Task: estimate the DFT (r2SCAN) result for CeFeSi-type GdTiGe.
Answer: atomic volume 21.5 Å3/atom
When it is measured, the volume is 21.32 Å³/atom (diffraction).